Ag2O3 (silver oxide) in Fdd2 was studied in HSEsol, where its average volume per atom equals 12 Å^3/atom. When Ag2O3 (Fdd2) is measured, the volume is 12.36 Å³/atom (diffraction).
the Mn-Ni compound MnNi7 in Fm-3m was studied in DFT (PBEsol), where its average volume per atom equals 11 Å^3/atom.
Within DFT (r2SCAN), the (10-11) surface of BiCo2O6 in P-31m is found to have a surface energy γ of 0.9 J/m^2.
LuTa3O9 (lutetium tantalum oxide) in P21 was studied in DFT (r2SCAN), where its magnetic moment per atom equals 0.0 Bohr magnetons per atom.
Within r²SCAN+rVV10, HgNi2Se3 (mercury nickel selenide) in P-3m1 (remark: with most of the surface rearranged) is found to have an elongation ratio of the Wulff shape of 1, a Wulff shape flatness of 1.878, a Wulff area fraction of the main facet family of 35 %, a surface energy weighted by Wulff facet area fractions of 0.73 J/m^2, a formation energy at a particle size of 5 nm of -0.236 eV per atom and an ECS sphericity of 0.88.
BaAl4Se7 (barium aluminum selenide) in Pmn21 was studied in DFT (r2SCAN), where its magnetic moment per atom equals 0.0 Bohr magnetons per atom.
Within r²SCAN+rVV10, a neutral cadmium vacancy defect in Ba2CdAs2 (barium cadmium arsenide) in Ibam is found to have a vacancy-induced change in total magnetic moment of 0.00 μB.
The (012) surface plane of Nb2As4O15 in P21 was studied in DFT (r2SCAN) (remark: may be polar), where its surface energy γ equals 0.6 J/m^2.
Within DFT (r2SCAN), Li3Cu7P4 in R3m is found to have a magnetic moment per atom of 0.0 Bohr magnetons per atom.
rock-salt SrTe in Fm-3m was studied in r²SCAN+rVV10, where its magnetic moment per atom equals 0.0 Bohr magnetons per atom.
Within hybrid DFT (HSE06), CsSmSe2 (cesium samarium selenide) in R-3m (remark: 4f levels left out) is found to have a theoretical band gap of 2.5 eV.
BaAgZn in P-6m2 was studied in DFT (r2SCAN), where its magnetic moment per atom equals 0.0 Bohr magnetons per atom.
Within DFT (PBEsol), interstitial fluorine in Zr8CO3 in C2/m is found to have an interstitial fluorine binding energy of 3.76 eV, a change in cell volume induced by one extra fluorine atom of 7.6 Å^3 and a ΔM_tot of the cell on adding one F atom of 0.00 μB.
Within DFT (r2SCAN), the Hf-Hg compound Hf5Hg3 in I4/mcm is found to have an average volume per atom of 21 Å^3/atom.
Within HSE06, as a correction to r²SCAN+rVV10, the (110) surface plane of LiAgO (lithium silver oxide) in I4/mmm is found to have an IP (HSE06) of 4.88 eV and a HSE06 electron affinity of 2.46 eV.
Within a hybrid's calculation of manganese's light (HSE06 ΔSCF on r²SCAN+U's structure, scaled to measurement), ordered Sr2.5Ca0.5AlO4F in Fmm2 is found to have an emission energy Eem of Mn²⁺ of 1.838 eV.
The (211) surface plane of ReSi (rhenium silicide) in P213 was studied in DFT (r2SCAN), where its surface energy γ equals 2.7 J/m^2.
Ti3AuN in Pm-3m was studied in DFT (PBEsol) (remark: the magnetic order is undecided), where its magnetic moment per atom equals 0.1 Bohr magnetons per atom.
Within DFT (r2SCAN), Sc4GeTe4 in C2/m is found to have a density ρ of 5.21 g/cm³, a decomposition energy ΔEd (compound minus competing phases) of 4 meV atom⁻¹, a cohesive energy (E_coh) of 4.56 eV per atom and a total DOS at the Fermi energy of 0.07 per eV per atom.
The (101) surface of SrV10O15 in Cmce was studied in r²SCAN+U, where its adsorption energy for NH3 bound to a cationic metal or metalloid centre equals -1.52 eV.
1T-SiTe2 was studied in r²SCAN+D4, where its density ρ equals 5.58 g/cm³, its decomposition energy ΔEd (compound minus competing phases) equals 131 meV atom⁻¹ and its total DOS at the Fermi energy equals 0.49 per eV per atom. In the lab, SiTe2 (phase not stated) shows a density of 4.39 g/cm³.
VMo2O6 (vanadium molybdenum oxide) in P42/mnm was studied in DFT (r2SCAN), where its modulus of elasticity in shear equals 126 GPa and its E equals 325 GPa.
Within HSE06 with spin-orbit coupling where it matters, averaged at 300 K, over all directions, BaCu2Te2 in Pnma is found to have a ⟨mh*⟩ (HSE06) of 0.45 mₑ.
the Mn-Pd compound MnPd2 in Pnma was studied in DFT (r2SCAN), where its elongation ratio of the Wulff shape equals 1.01, its Wulff shape flatness equals 1.013, its Wulff area fraction of the main facet family equals 31 %, its surface energy weighted by Wulff facet area fractions equals 1.63 J/m^2, its formation energy at a particle size of 5 nm equals -0.261 eV per atom and its ECS sphericity equals 0.94.
BiSc7Al24N32 (bismuth scandium aluminum nitride) in Cm (no spin) was studied in r²SCANh, where its density ρ equals 3.66 g/cm³.
Within r²SCAN+rVV10, CrTeBr in Pmmn is found to have a density ρ of 5.44 g/cm³, a decomposition energy ΔEd (compound minus competing phases) of 27 meV atom⁻¹, a cohesive energy (E_coh) of 3.29 eV per atom and a total DOS at the Fermi energy of 0.17 per eV per atom.
Within the study of a defect (r²SCAN, against HSE06's band edges), interstitial Li in HgGa4Sb4Te in R3m is found to have a defect formation energy for a midgap Fermi level, minimized over the allowed atomic chemical potentials of 0.71 eV and a ΔEf of the interstitial (EF at mid-gap, μ of the pure element) of -0.96 eV.
Within DFT (r2SCAN), Lu17Al6OsO36 (lutetium aluminum osmium oxide) in P1 is found to have an average volume per atom of 12 Å^3/atom.
Within DFT (r2SCAN), the Hf-Co-Ga compound Hf6CoGa2 in P-62m (no spin) is found to have a density ρ of 12.28 g/cm³, a cohesive energy (E_coh) of 5.79 eV per atom and a total DOS at the Fermi energy of 1.107 per eV per atom.
ZnBeGe2N4 in I-4 was studied in DFT (r2SCAN), where its density ρ equals 5.56 g/cm³, its decomposition energy ΔEd (compound minus competing phases) equals 37 meV atom⁻¹ and its cohesive energy (E_coh) equals 4.51 eV per atom.
Within DFT (r2SCAN), the Tb-Ni-In compound Tb2Ni2In in Cmmm is found to have a density ρ of 9.00 g/cm³, a decomposition energy ΔEd (compound minus competing phases) of -32 meV atom⁻¹ and a total DOS at the Fermi energy of 0.53 per eV per atom.
ordered Hg0.8Cd0.2S in P3m1 was studied in hybrid DFT (HSE06), where its theoretical minimum direct band gap equals 0.66 eV.